Within DFT-r2SCAN, FeGa₂Ge (Cmcm) is found to have a calculated E_g of 0.0 eV.
VO₂ (vanadium dioxide) (Pca2₁) (bands: r2scan) was studied in constrained RPA (on r2SCAN's bands without spin), where its Hubbard parameter U of the frontier d bands in the constrained random-phase approximation equals 3.0 eV, its on-site exchange interaction J of the frontier d bands in the constrained random-phase approximation equals 0.41 eV, its U_cRPA/W for the frontier d states equals 1.40 and its ratio of the intersite electron-transfer energy cost to the hopping-induced orbital broadening equals 1.15.
Cs₃Sb₃O₈ (P3̄m1) was studied in DFT-r2SCAN, where its E_f equals -1.5 eV per atom.
YRuVO₆ (Pna2₁) was studied in DFT-r2SCAN, where its average volume per atom equals 11 A^3/atom.
AlRuO₄ (I4₁md) (transition: Néel) was studied in HSE06 fit to orders, where its T_N^MF (HSE06, energy mapping) equals 279 K, its Curie-Weiss temperature from HSE06 energy mapping equals -456 K, its width of the magnon spectrum from mapping HSE06 energies of magnetic orders onto a spin model equals 44 meV and its spin-wave speed c from a spin model fitted to HSE06 energies of magnetic orderings equals 13.3 km s⁻¹.
Within DFT-r2SCAN, a (112)-oriented surface of RhB (rhodium monoboride) (I4₁md) is found to have a surface energy γ of 1.7 J m-2.
α-GeSe (Pnma) was studied in DFT-HSE06, where its calculated E_g equals 0.3 eV. Experimentally, GeSe (Pnma) has a band gap of 1.13 eV (single crystal, room-temperature absorption).
ZnPdScF7 (P-1) was studied in DFT-r2SCAN, where its E_f equals -2.8 eV per atom.
Within r2SCAN+U, MgVO₃ (Cmcm) is found to have an E_f of -2.7 eV per atom.
Within DFT-PBEsol, Sc2Fe3Si (P63/mmc) is found to have an E_f of -0.5 eV per atom.
NaCoMn₂S₄ (Pmn2₁) was studied in DFT-r2SCAN, where its calculated E_g^dir equals 0.23 eV.
PbNiO(BO₃) (Pnma) was studied in r2SCANh, where its energy gap at the r²SCANh level equals 1.07 eV and its difference between the direct and fundamental band gaps (r2SCANh) equals 0.12 eV.
Within DD-r2SCANH, kappa-alumina is found to have a calculated E_g of 9.1 eV. Experiment gives Al2O3 (phase not stated) a band gap of 9.1 eV (single crystal, from linear temperature dependence to 0 K, VUV reflectance).
Within DFT-r2SCAN, GeS₂ (germanium disulfide) (I4̄2d) is found to have an E_f of -0.4 eV per atom. When GeS2 (phase not stated) is measured, the formation enthalpy is -125.4 kJ/mol (298 K).
A (101̄0)-oriented surface of Sc₂Au₄ZnAl (P3̄m1) was studied in DFT-r2SCAN, where its surface energy γ equals 1.5 J m-2.
Within r2SCAN+U, BaFe₂TiO₆ (P3m1) (remark: the magnetic order is undecided) is found to have a largest atomic magnetic moment of 3.92 μ_B, a magnetisation μ_0M of 0.24 T and an energy advantage of parallel spin alignment over the best alternative arrangement of -210 meV per magnetic atom.
Na2Cd3S6 (P1) was studied in r2SCAN+rVV10, where its density ρ equals 3.76 g/cm^3 and its cohesive energy E_c equals 2.98 eV per atom.
Within DFT-r2SCAN, CaIn2TiO6 (R3) is found to have an E_f of -2.6 eV per atom.
Within r2SCAN+U+rVV10, FeNbO₂F₄ (C2) is found to have an average volume per atom of 13 A^3/atom.
CsNa₂SbSe₄ (I4̄2m) was studied in r2SCAN+rVV10, where its incompressibility equals 20 GPa.
Ta₆Co₆Si (Cm) was studied in DFT-r2SCAN (remark: the magnetic order is undecided), where its largest atomic magnetic moment equals 1.43 μ_B, its magnetisation μ_0M equals 0.18 T, its magnitude of the spin polarization at the Fermi level equals 11 % and its energy advantage of parallel spin alignment over the best alternative arrangement equals 2 meV per magnetic atom.
Ba₂PdTeO₆ (I4/m) was studied in DFT-r2SCAN, where its E_f equals -1.9 eV per atom.
Fe₃Mo₅O₁₂ (P1) (start: HSE06) was studied in DFT (HSE06), where its bandgap of the HSE06 calculation used as input to G0W0 equals 1.45 eV.
Within DFT-r2SCAN, GaSiBO5 (C2/c) is found to have a calculated E_g of 5.5 eV.